DFT results

Calculations on PbSnSe₃ (space group R3m, No. 160) with rev-vdW-DF2 yield a formation energy of -0.4 eV/atom.

With PBE+D3, we obtain for Hg2Zn8SeS5Te4 (space group R3m) (remark: doubtful: it includes the strain energy of another functional's geometry) a formation energy of -0.4 eV/atom.

Calculations on a freestanding sheet of ordered PbTe₀.₇₅Se₀.₂₅ with DFT-PBEsol yield a formation energy of -0.3 eV/atom.

Calculations on ScGe2SbSe5 (space group P3m1) with DFT (LDA) (remark: doubtful: it includes the strain energy of another functional's geometry) yield a formation energy of -0.6 eV/atom.

With DFT-PBEsol, we obtain for Ba₂CaB₂O₆ (space group C2/m, No. 12) a formation energy of -2.9 eV/atom.

With DFT-PBEsol, we obtain for orthorhombic tantalum(V) nitride a formation energy of -1.2 eV/atom. Experiment gives Ta3N5 (Cmcm) a formation enthalpy of -849.8 kJ/mol (powder, high-temperature oxide melt drop solution calorimetry).

With LAK, we obtain for ordered Hf₀.₅Zr₀.₅Al₃ (space group Cmcm, No. 63) (remark: doubtful: it includes the strain energy of another functional's geometry) a formation energy of -0.5 eV/atom.

With DFT (LDA), we obtain for BaPtSi₃ (space group I4mm, No. 107) (remark: doubtful: it includes the strain energy of another functional's geometry) a formation energy of -0.7 eV/atom.

Calculations on pyrite iron diselenide with DFT-PBEsol yield a formation energy of -0.4 eV/atom. Measurements on FeSe2 (phase not stated) find a formation enthalpy of -108.7 kJ/mol, or -0.3755 eV/atom (298.15 K, derived from measured decomposition enthalpy at 857 K, decomposition calorimetry).

With DFT (LDA), we obtain for TiCoSi (space group Pnma, No. 62) (remark: doubtful: it includes the strain energy of another functional's geometry) a formation energy of -0.9 eV/atom.

Calculations on a sheet of InS (space group R3m) (1 layer) with PET-MAD-S 1.6+D3(BJ) (machine-learned potential) yield a formation energy of -0.7 eV/atom.

Calculations on RuIr₂NiSi₈ (space group Cmmm, No. 65) with DFT-PBEsol yield a formation energy of -0.5 eV/atom.

Calculations on InGaAlP₃ (space group P3m1, No. 156) with DFT (LDA) (remark: doubtful: it includes the strain energy of another functional's geometry) yield a formation energy of -0.4 eV/atom.

Calculations on a freestanding sheet of In₂NCl (space group Pmn2₁, No. 31) (1 layer) with DFT (LDA) (remark: doubtful: it includes the strain energy of another functional's geometry) yield a formation energy of -0.2 eV/atom.

With DFT-PBEsol, we obtain for ordered Ge₀.₇₅Si₀.₂₅ (space group P3m1, No. 156) a formation energy of 0.0 eV/atom.

Calculations on PtPdNi₂Si₃Ge (space group Pm, No. 6) with MACE-MPA-0 (machine-learned potential) yield a formation energy of -0.5 eV/atom.

Calculations on Hf₃MoN₄ (space group Pmn2₁, No. 31) with rVV10 (remark: doubtful: it includes the strain energy of another functional's geometry) yield a formation energy of -1.2 eV/atom.

With DFT (LDA), we obtain for ferroelectric LiTaO3 (space group R3c) (remark: doubtful: it includes the strain energy of another functional's geometry) a formation energy of -3.1 eV/atom. In the lab, LiTaO3 (R3c) shows a formation enthalpy of -2.935 eV/atom (rhombohedral, powder, 298 K, oxide melt solution calorimetry with thermochemical cycle).

Calculations on In₈P₆AsSb (space group Cm, No. 8) with DFT-PBE yield a formation energy of -0.2 eV/atom.

Calculations on Hf2Ti2VN5 (space group I4mm) with LAK (remark: doubtful: it includes the strain energy of another functional's geometry) yield a formation energy of -1.6 eV/atom.

With PET-OMat-S (machine-learned potential), we obtain for ordered Ta₀.₅Nb₀.₅P₂ (space group Cm, No. 8) a formation energy of -0.6 eV/atom.

Calculations on ordered AlP₀.₅As₀.₅ (space group R3m, No. 160) with revTPSS (remark: doubtful: it includes the strain energy of another functional's geometry) yield a formation energy of -0.5 eV/atom.

Calculations on TiV₃Mn₄B₄ (space group Amm2, No. 38) with DFT-PBEsol yield a formation energy of -0.5 eV/atom.

Calculations on Cd₁₀SeSTe₈ (space group Pm, No. 6) with TPSS (remark: doubtful: it includes the strain energy of another functional's geometry) yield a formation energy of -0.4 eV/atom.

Calculations on KAgAlF₅ (space group Pmmm, No. 47) with RPBE yield a formation energy of -2.8 eV/atom.

Calculations on lithium disulfide (space group P6₃/mmc, No. 194) with PET-OMat-S (machine-learned potential) yield a formation energy of -1.0 eV/atom.

With DFT-PBEsol, we obtain for AgCuPdSn (space group Pmn21) a formation energy of -0.2 eV/atom.

With DFT (LDA), we obtain for ordered Sn₀.₀₆₂₅Ge₀.₀₆₂₅Si₀.₈₇₅ (space group Amm2, No. 38) (remark: doubtful: it includes the strain energy of another functional's geometry) a formation energy of 0.0 eV/atom.

With SevenNet-0 (machine-learned potential), we obtain for GaAlO₃ (space group R3̄, No. 148) a formation energy of -2.4 eV/atom.

Calculations on ordered GeS₀.₅Se₀.₅ (space group Pmc2₁, No. 26) with optB88-vdW (remark: doubtful: it includes the strain energy of another functional's geometry) yield a formation energy of -0.3 eV/atom.

Calculations on Hf2SnSiO8 (space group P-1) with DFT-PBE (remark: doubtful: it includes the strain energy of another functional's geometry) yield a formation energy of -2.7 eV/atom.

Calculations on IrPtGeSi (space group Pmn2₁, No. 31) with MACE-MPA-0 (machine-learned potential) yield a formation energy of -0.6 eV/atom.